Calculated properties

formula; symmetry; functional; volume per atom [Å³ per atom]; experimental value
triclinic potassium zinc tungsten oxide (K4ZnW3O12); P-1; DFT-r2SCAN; 17.7; volume 17.56 Å³/atom (diffraction)
Na3LaMn3O3(AsO4)3; P63/m; r2SCAN+U; 13.2; volume 13.03 Å³/atom (293 K, diffraction)
C17H14O; P-1; r2SCAN+rVV10; 9.2; -
tetragonal intermetallic BaPdAuGa2; P4/nmm; DFT-r2SCAN; 22.1; -
rhombohedral intermetallic LaYCo6; R3m; DFT-r2SCAN; 15.3; -
HfTiCo2Cu2Al2; P-4m2; DFT-r2SCAN; 13.6; -
monoclinic potassium silver magnesium chloride (KAgMgCl4); P2_1/m; r2SCAN+rVV10; 25.5; -
monoclinic ClCs3FH; P2_1/m; r2SCAN+rVV10; 32.9; -